{"formula": "ScPt₂Zn₃", "sg": "P6/mmm", "xc": "N12", "calculated band gap [eV]": 0.0}
{"formula": "MgAcSiBr", "sg": "R-3m", "xc": "r²SCAN+D3(BJ)", "calculated band gap [eV]": 1.1}
{"formula": "Y₂HfN", "sg": "Immm", "xc": "r²SCAN+D3(BJ)", "calculated band gap [eV]": 0.0}
{"formula": "Sn₂TaS₃Te₃", "sg": "P3m1", "xc": "HSE12s", "calculated band gap [eV]": 0.0}
{"formula": "Sc4PtAg3", "sg": "P4/mmm", "xc": "r²SCAN+SOC", "calculated band gap [eV]": 0.0}
{"formula": "Rb₂CrF₅", "sg": "P4/mmm", "case": "+1.5% biaxial strain parallel to (001)", "xc": "HSE03", "calculated band gap [eV]": 4.8}
{"formula": "Y₂ZnGeN₄", "sg": "I4̄", "xc": "TASK", "calculated band gap [eV]": 3.5}
{"formula": "Ga₂SnTe", "sg": "I4̄2d", "xc": "evGW@r²SCAN", "calculated band gap [eV]": 0.8}
{"formula": "CuScS₂", "sg": "I4̄2d", "case": "in the CuInS₂ lattice", "xc": "HSE06 hybrid DFT", "calculated band gap [eV]": 2.3, "experimental value": "unstrained CuScS2 (P3m1): band gap 2.05 eV (powder, diffuse reflection spectroscopy)"}
{"formula": "Al3PSb2", "sg": "P3m1", "case": "+1.6% uniaxial strain along [0001], other dimensions held", "xc": "HSE06 hybrid DFT", "calculated band gap [eV]": 0.9}
{"formula": "LaPd5P", "sg": "P4/mmm", "xc": "BEEF-vdW", "calculated band gap [eV]": 0.0}
{"formula": "Ca2HfSnO6", "sg": "C2/m", "case": "on the lattice of Sr2HfSnO6", "xc": "HSE06 hybrid DFT", "calculated band gap [eV]": 5.3}
{"formula": "RbLiBr2", "sg": "Immm", "case": "+1.5% uniaxial strain along [100]", "xc": "WC", "calculated band gap [eV]": 4.1}
{"formula": "Mg₄IrAuIn₂", "sg": "P6̄m2", "xc": "r²SCAN+rVV10", "calculated band gap [eV]": 0.0}
{"formula": "Hf₂ZrTiO₈", "sg": "Cmm2", "case": "+1.2% biaxial strain parallel to (001)", "xc": "r²SCAN+rVV10", "calculated band gap [eV]": 3.0}
{"formula": "ScRh₂Pt", "sg": "P4/mmm", "xc": "DFT-LDA", "calculated band gap [eV]": 0.0}